Computed values

PBE run on fcc Ca finished: isotropic shear modulus = 8.08 GPa, isotropic Young's modulus = 20.9 GPa, isotropic Poisson's ratio = 0.296, elastic constant C11 = 22.3 GPa, elastic constant C12 = 14.5 GPa, elastic constant C13 = 14.5 GPa [experimental value: shear modulus = 7.5 GPa (fcc), Young's modulus = 21 GPa (fcc), Poisson's ratio = 0.31 (fcc, polycrystal), C11 = 28 GPa, C12 = 16 GPa (single crystal)]
revTPSS run on O'3-NaNiO2 (space group C2/m) finished: isotropic shear modulus = 70.9 GPa, isotropic Young's modulus = 179 GPa, isotropic Poisson's ratio = 0.259, elastic constant C11 = 199 GPa, elastic constant C12 = 87.7 GPa, elastic constant C13 = 62.9 GPa
OFR2 run on β-PdH finished: isotropic shear modulus = 38.5 GPa, isotropic Young's modulus = 109 GPa, isotropic Poisson's ratio = 0.408, elastic constant C11 = 222 GPa, elastic constant C12 = 184 GPa, elastic constant C13 = 184 GPa
RPBE run on Zr3Al (space group Pm-3m) finished: isotropic shear modulus = 53.7 GPa, isotropic Young's modulus = 136 GPa, isotropic Poisson's ratio = 0.262, elastic constant C11 = 142 GPa, elastic constant C12 = 71.6 GPa, elastic constant C13 = 71.6 GPa [experimental value: Young's modulus = 135 GPa (L1_2)]
r²SCAN+D3 run on rock-salt BaO finished: isotropic shear modulus = 38.0 GPa, isotropic Young's modulus = 98.1 GPa, isotropic Poisson's ratio = 0.290, elastic constant C11 = 138 GPa, elastic constant C12 = 48.2 GPa, elastic constant C13 = 48.2 GPa [experimental value: shear modulus = 35.4 GPa, Poisson's ratio = 0.297 (isotropic average of measured elastic constants), C11 = 122 GPa (cubic, single crystal, 298 K), C12 = 50 GPa (experimental value quoted from Madelung's handbook)]
LDA run on orthorhombic BeSiN2 (space group Pna2_1) finished: isotropic shear modulus = 181 GPa, isotropic Young's modulus = 434 GPa, isotropic Poisson's ratio = 0.198, elastic constant C11 = 521 GPa, elastic constant C12 = 132 GPa, elastic constant C13 = 87.4 GPa
PBE0 run on Fe2SiO4 (space group Pnma) finished: isotropic shear modulus = 45.3 GPa, isotropic Young's modulus = 123 GPa, isotropic Poisson's ratio = 0.351, elastic constant C11 = 172 GPa, elastic constant C12 = 96.0 GPa, elastic constant C13 = 92.5 GPa [experimental value: shear modulus = 50 GPa (fayalite), Young's modulus = 141 GPa (296 K, from the bulk modulus and Poisson's ratio measured by Chung), Poisson's ratio = 0.336 (olivine, single crystal, 298 K, Hill average of single-crystal constants, resonance)]
OFR2 run on AlSb (space group F-43m) finished: isotropic shear modulus = 30.9 GPa, isotropic Young's modulus = 78.4 GPa, isotropic Poisson's ratio = 0.269, elastic constant C11 = 85.2 GPa, elastic constant C12 = 42.2 GPa, elastic constant C13 = 42.2 GPa [experimental value: shear modulus = 31.1 GPa (zincblende, isotropic polycrystal average), Young's modulus = 79.4 GPa (zincblende, isotropic polycrystal average), Poisson's ratio = 0.26 (polycrystal, 298 K), C11 = 89.39 GPa (sphalerite, 300 K, ultrasonic wave propagation), C12 = 44.27 GPa (single crystal, 300 K)]